K4Fe3F12 (R-3m) was studied in r²SCAN+U, where its mean atomic volume equals 14.0 Å³/atom. As measured, it has a volume of 14.18 Å³/atom (296 K, diffraction). Within r²SCAN+rVV10, K2HgO2 (I4/mmm) is found to have a magnetic moment per atom of 0.00 μ_B/atom. Within a test of r²SCAN's magnetic order (no splitting calculated), Li6VCl8 (#225) is found to have a mean AM spin splitting at the HSE06 level of 0.000 eV. Within r²SCAN, gahnite (ZnAl2O4) is found to have a mean atomic volume of 9.4 Å³/atom. Experimentally, it has a volume of 9.46 Å³/atom (diffraction). Within HSE, Y2O2S (#194) is found to have a calculated direct band gap of 4.13 eV. Rb2Mn3Te4 (#21) was studied in r²SCAN+rVV10, where its mean atomic volume equals 32.6 Å³/atom. YScS3 (#62) was studied in r²SCAN+rVV10, where its ρ equals 3.60 g cm⁻³, its decomposition energy ΔEd (compound minus competing phases) equals 74 meV/atom and its cohesive energy Ec equals 5.81 eV atom⁻¹. In the lab, YScS3 (orthorhombic, Pna21) shows a density of 3.63 g/cm³ (single crystal, X-ray density). Within r²SCAN+rVV10, AuScF8 (#12) is found to have a bulk modulus B of 20 GPa. Lu2CuPS2 (#5) was studied in r²SCAN, where its mean atomic volume equals 20.3 Å³/atom. CaRh3B2 (#191) was studied in PBEsol, at 300 K with vibrations, where its PBEsol volume at room temperature including vibrational effects equals 12.94 Å³/atom. In experiments on CaRh3B2 (P6/mmm), the volume is 12.98 Å³/atom (diffraction). Within r²SCAN+rVV10, Sr3Al2P4 (C2/c) is found to have a ρ of 3.30 g cm⁻³, a decomposition energy ΔEd (compound minus competing phases) of -50 meV/atom and a cohesive energy Ec of 4.25 eV atom⁻¹. Na5La6O6Br13 (Cmm2) was studied in r²SCAN, where its calculated band gap Eg equals 0.56 eV.